Li2ZnGeTe4 (I-42m); r²SCAN+SOC; theoretical band gap 0.52 eV
CrB-type niobium monoboride, +1.6% biaxial strain in the (001) plane, other dimensions held; hybrid DFT (HSE06); theoretical band gap 0.00 eV; vs measured: unstrained NbB (B_f, Cmcm): band gap = 0 eV (a metal, no gap)
Ta6NiPt3 (Amm2); HSE12s; theoretical band gap 0.00 eV
ordered In0.5Al0.5P (P-4m2), +0.5% biaxial strain in the (110) plane; hybrid DFT (HSE06); theoretical band gap 2.23 eV; vs measured: In0.5Al0.5P (zincblende random alloy, F-43m): smallest direct gap = 2.6 eV (film, low-temperature optical absorption)
D019 Ti3In; OFR2; theoretical band gap 0.00 eV
Zr3Cu4Si2 (P-62m); hybrid DFT (HSE06); theoretical band gap 0.00 eV
Ti3Mo3Ge2Si (P-62m), +1% uniaxial strain along [0001]; LAK; theoretical band gap 0.00 eV
Ag2Cu3Zn (P4/mmm); DFT (PBEsol); theoretical band gap 0.00 eV
CaCdF4 (P4/mmm); DFT (LDA); theoretical band gap 4.23 eV
BaMnAs (P4/nmm), on the lattice of BaMnP; DFT (LDA); theoretical band gap 0.00 eV
Y2NiAg (Amm2), on the lattice of Y2PtAg; BLYP; theoretical band gap 0.00 eV
WRu2Ag (Cmcm); HSEsol; theoretical band gap 0.00 eV
rock-salt hafnium(IV) carbide, +1% uniaxial strain along [110]; rVV10; theoretical band gap 0.00 eV
HfTa3CN3 (Pm-3m); HSE03; theoretical band gap 0.00 eV
K2NaI3 (Immm); DFT (LDA); theoretical band gap 3.35 eV
HgAu2ZnGa (P3m1); HSE03; theoretical band gap 0.00 eV